compound & space group & system & theory & remark & result & experimental value \\
\hline
ScAlN2 & P3m1 & - & r2SCAN & - & calculated band gap 3.4 eV & - \\
TaSi2C3 & #8 & - & PBEsol & - & mean distance from the Ta site to its first shell of neighbours 2.226 Å & - \\
ZrTa2C3 & #71 & - & SCAN & - & density of states within about 0.4 eV of the Fermi level 0.272 states/eV per atom & - \\
HfZrS4 & P-3m1 & - & GLLB-SC & - & mean electron mass 0.66 electron masses & - \\
Ta3Al & #223 & - & PET-OMAD-S (machine-learned potential) & - & longitudinal speed of sound in a polycrystal 4.297 km/s; transverse speed of sound in a polycrystal 2.176 km/s; elastic Debye temperature 282.1 K & - \\
TiO2 (titanium dioxide) & #152 & - & SevenNet-0 (machine-learned potential) & - & energy of formation -3.0 eV per atom & TiO2 (phase not stated): formation enthalpy -944.7 kJ/mol (298 K) \\
IrCo5 & #38 & 3 GPa & PBE & doubtful & density of states within about 0.2 eV of the Fermi level 1.097 states/eV per atom & - \\
ordered Ge0.5Si0.5C & #156 & (11-20)-plane biaxial strain: +3.6% & GFN1-xTB (tight binding) & - & lowest optical phonon at the zone centre (negative if imaginary) 184.5 cm⁻¹ & - \\
CsBiTi2O6 & #123 & - & PBE & - & volume 13 Å³ per atom & - \\
ordered AlP0.25Sb0.75 & #25 & under biaxial strain of +2% in the (001) plane, other dimensions fixed & PBE+D3 & - & energy relative to the unstrained cell 8.616 meV/atom; mean in-plane stress, positive in tension 2.437 GPa & - \\
ordered GaTe0.5Se0.5 & #160 & 2 GPa & HSEsol & - & calculated smallest direct gap 0.815 eV & GaTe0.5Se0.5 (alloy, monoclinic, C2/m): band gap 1.8 eV (nanostructure, photoluminescence) \\
YInAlN3 & P-3m1 & P-3m1 order with 0% unlike pairs & PET-OMAD-S (machine-learned potential) & - & energy relative to the P3m1 order -2.304 meV/atom & - \\
Ga4Al3N4Sb3 & #8 & - & MACE-MPA-0 (machine-learned potential) & doubtful: it relaxed to a cell whose proportions differ from the given one's by over 8% & shear modulus (Hill average) 27.92 GPa; Young's modulus (Hill average) 74.77 GPa; Poisson's ratio (Hill average) 0.339; longitudinal speed of sound in a polycrystal 4.598 km/s; transverse speed of sound in a polycrystal 2.270 km/s; elastic Debye temperature 294.5 K & - \\
TiSi2C3 & #119 & (001)-plane biaxial strain: +2% & PBE & - & lowest optical phonon at the zone centre (negative if imaginary) 221.2 cm⁻¹ & - \\
Sc2GaAlO6 & #146 & - & PBEsol & - & lowest optical phonon at the zone centre (negative if imaginary) 180.4 cm⁻¹; mean electronic relative permittivity 4.402; long-wavelength refractive index (mean over directions) 2.098; birefringence (extraordinary less ordinary index) -0.072 & - \\
HfTaSe2Te2 & #8 & - & r2SCAN+D3(BJ) & doubtful: the average over energy may be far from the value at the Fermi level itself, and can even change the other way & density of states within about 0.4 eV of the Fermi level 0.431 states/eV per atom & - \\